First-principles data

With DFT (r2SCAN), we obtain for a wurtzite cadmium sulfide(11-20) slab in #186 (slab thickness = 8.3 Å) an electron affinity (EA) of 4.04 eV. Measurements on CdS (P63mc) find an electron affinity of 4.8 eV (single crystal, photoemission).